PBE+U run on CuHgMnO₄ [Cmcm] finished: largest spin moment on one atom = 3.570 μB
HSE06 run on VSe₂ (vanadium(IV) selenide), 2D sheet, ε_biax = +1.5% in plane (remark: not the ground state) finished: largest spin moment on one atom = 1.322 μB
LDA+U run on AsVO4 [Cmcm] finished: largest spin moment on one atom = 1.879 μB
PBE+U run on Gd₃MnB₅Si₂ [Cmcm] finished: largest spin moment on one atom = 6.910 μB
PBE run on Ba2FeTaO6 [P4/mmm], spins alternating (110) planes finished: largest spin moment on one atom = 3.787 μB, energy relative to the ferromagnetic start = -81.84 meV per Fe atom
r2SCAN run on MnFeGaO4 [Imma] finished: largest spin moment on one atom = 4.390 μB
PBE run on Na₄RuIrO₆ [C2], [100] axis strained uniaxially by +1.5% finished: largest spin moment on one atom = 1.585 μB
PBE+U run on Sr4Co6SeO16 [Fmm2] finished: largest spin moment on one atom = 2.950 μB
PBE run on LuFe₂O₄ [C2/m], +1% biaxial strain parallel to (001) finished: largest spin moment on one atom = 3.596 μB, energy relative to the unstrained cell = 1.373 meV/atom, mean in-plane stress, positive in tension = 2.065 GPa
AM05 run on KTlCr₂F₆ [Fm3̄m] finished: largest spin moment on one atom = 3.690 μB
PBE run on TbN [Fm-3m] finished: largest spin moment on one atom = 5.876 μB, Poisson's ratio (Hill average) = 0.190, longitudinal speed of sound in a polycrystal = 5.488 km/s, transverse speed of sound in a polycrystal = 3.394 km/s, elastic Debye temperature = 454.0 K; vs lab value: ordered moment 7 μB (rock salt, for Tb)
PBEsol run on ordered VSe₁.₅Te₀.₅, 2D sheet finished: largest spin moment on one atom = 0.971 μB
PW91 run on BiFe₂SbO₆ [Cm], -1% biaxial strain parallel to (100) finished: largest spin moment on one atom = 3.833 μB
PBE run on MnHg2Te3 [Cm] finished: largest spin moment on one atom = 4.703 μB
HSE06 run on pyrite cobalt disulphide, 1.5 GPa finished: largest spin moment on one atom = 1.097 μB; vs lab value: CoS2 (pyrite, Pa-3) at ambient pressure: ordered moment 0.9 μB (for Co, 2 K)
PBEsol run on La₂FeCoO₆ [P1̄], +4.5% strain along the [100] axis, no transverse cell relaxation finished: largest spin moment on one atom = 3.581 μB, energy relative to the unstrained cell = 19.24 meV/atom, uniaxial stress, positive in tension = 12.02 GPa